First-principles data

Compound & Symmetry & Case & Functional & Remark & Result & measured \\
\hline
Tm2O2Se & P-3m1 & - & r²SCAN & - & mass per unit volume 9.14 g/cm³; decomposition energy ΔE$_d$ (compound minus competing phases) -82 meV per atom & - \\
orthorhombic Ca$_2$ZnAs$_2$ & Cmc2$_1$ & (1 3 0)-oriented surface & r²SCAN & on (130), next to As, Ca and Zn & r2SCAN dissociative adsorption energy of N$_2$ (adjacent fragments) 1.18 eV & - \\
orthorhombic HfIr$_2$ & Cmmm & (5 1 1)-oriented surface & r²SCAN & - & surface formation energy 2.80 J m-2 & - \\
orthorhombic Ca$_3$LaMn$_2$O$_8$ & Amm2 & neutral vacancy on the oxygen sublattice (V$_{\mathrm{O}}$), O-rich & r²SCAN & - & E$_{form}$ 4.09 eV & - \\
Th4PdAg & I422 & - & r²SCAN+rVV10 & - & formation enthalpy -0.27 eV atom⁻¹ & - \\
monoclinic Ag$_2$CdSnSeS$_3$ & Cm & - & r²SCAN+rVV10 & - & energy cost of the most favourable interchange of two atoms of different species 0.18 eV & - \\
monoclinic Be$_{15}$CrO$_{16}$ & Cm & (0 0 1)-oriented surface & r²SCAN & - & surface formation energy 1.23 J m-2 & - \\
orthorhombic LiCaN & Pnma & - & r²SCAN+rVV10 & - & formation enthalpy -0.81 eV atom⁻¹ & formation enthalpy -217 kJ/mol (powder, high-temperature oxide melt drop solution calorimetry) \\
monoclinic LaTe$_2$ (lanthanum ditelluride) & C2/m & - & r²SCAN & - & formation enthalpy -1.54 eV atom⁻¹ & - \\
BaCuTe2 & P4/nmm & (111) surface & r²SCAN+rVV10 & - & work function Φ 4.54 eV & - \\
tetragonal CuMn$_2$O$_4$ (copper manganite) & I4$_1$/amd & - & r²SCAN & - & net spin moment 0.00 μB per atom & - \\
pyrochlore gadolinium hafnate & - & (1 1 1)-oriented surface & r²SCAN+rVV10 & may be polar & surface formation energy 1.81 J m-2 & - \\